DFT results

| Formula | Space group | Case | Method | Remark | Result | measured |
|---|---|---|---|---|---|---|
| Ba2SnPbO6 | P4/mmm | - | r2SCAN meta-GGA | doubtful | DOS near E_F (about ±0.2 eV) 0.019 states/eV per atom | - |
| monoclinic indium monotelluride (InTe) | C2/m | - | PBE+D3(BJ) | - | atomic volume 30.5 Å³/atom | InTe (Fm-3m): volume = 29.22 Å³/atom (diffraction) |
| Sb2SeTe2 | - | ultrathin sheet | PW91 | - | frequency of the lowest Γ-point optical mode (negative values denote imaginary frequencies) 42.18 1/cm | - |
| KCr3O8 | C2/m | +2% uniaxial strain along [001], other dimensions held | DFT (PBE) | - | electron effective mass m* 1.13 m0 | - |
| zinc-blende tin carbide | - | - | DFT (PBE) | - | atomic volume 16.5 Å³/atom | - |
| cubic CuCr4VS8 | F-43m | under biaxial strain of -1.5% in the (001) plane | MACE-MPA-0 (machine-learned potential) | not the ground state | atomic volume 17.6 Å³/atom | - |
| Au5Ag2 | R-3m | -0.75% biaxial strain in the (0001) plane | DFT (PBEsol) | - | DOS near E_F (about ±0.2 eV) 0.284 states/eV per atom | - |
| Bi2Te3 | R-3m | +1.5% biaxial strain in the (0001) plane, other dimensions held | PBE+D3(BJ) | - | calculated smallest direct gap 0.202 eV | unstrained Bi2Te3 (R-3m): smallest direct gap = 0.18 eV |